Hf2WMo2C5 in R-3m, -3% biaxial strain in the (0001) plane, other dimensions held
functional: PBE
calculated Eg: 0.00 eV

hexagonal zinc selenide, uniaxial [0001] strain of +1.6%, laterally clamped
functional: PBE
mean nearest-neighbor separation: 2.493 angstrom
d_min(Zn–first shell): 2.493 angstrom
longest Zn–X distance (X = first-shell neighbor): 2.515 angstrom

3R-molybdenum disulfide in R3m, ε_biax = +1.5% in the (0001) plane, all other strains zero
functional: PBE0@PBE
calculated Eg: 1.81 eV

Al2B4N5Sb in Cm
functional: LDA
remark: doubtful: the cells may differ in a second way, such as a distortion that only some of them made, so their differences needn't come from the stated change
density of states within about 0.4 eV of the Fermi energy: 0.082 states/eV per atom

ordered Mg0.5Hg0.5Se in R3m, (0001) in-plane biaxial strain of -1.6%
functional: PBE
strain energy: 3.695 meV per atom
mean biaxial stress (tension positive): -1.289 GPa

Si (silicon)
functional: PBE
mean atomic volume: 20.4 Å3/atom
measured: volume = 20.02 Å³/atom (298 K, diffraction)

GaSb (gallium antimonide)
functional: vdW-DF-C09
mean atomic volume: 29.4 Å3/atom

Ta2Si (ditantalum silicide) in I4/mcm
functional: PET-OMat-S (machine-learned potential)
heat of formation: -0.57 eV/atom
measured: formation enthalpy = -127 kJ/mol (298 K)

Ba2LaTaO6 in Pmm2, at 8 GPa
functional: HSE06@PBE
calculated Eg: 3.48 eV

ZnSiO3 (zinc metasilicate) in C2/m, (010) in-plane biaxial strain of -2.4%
functional: CHGNet 0.3.0 (machine-learned potential)
mean atomic volume: 9.5 Å3/atom
measured: unstrained ZnSiO3 (C2/c): volume = 11.05 Å³/atom (diffraction)

ordered In0.4Ga0.2Al0.4P in Cm, (001) in-plane biaxial strain of -3%
functional: PBE
mean atomic volume: 22.1 Å3/atom

FePd (iron palladium) in P3m1
functional: MEAM (force field)
compression modulus: 173 GPa

Nb3Si5C4Ge4 in Pm
functional: TPSS
remark: doubtful: it includes the strain energy of another functional's geometry
heat of formation: 0.06 eV/atom

InTaS2Se2 in Pm
functional: LDA
calculated Eg: 0.00 eV

L12 scandium trialuminide
functional: r2SCAN
mean atomic volume: 17.0 Å3/atom

Ge2BiGa3S8 in C222
functional: PBE
length of lattice vector a: 7.524 angstrom
lattice constant b: 10.19 angstrom
c: 7.553 angstrom
density: 4.700 g/cc
mean nearest-neighbor separation: 2.502 angstrom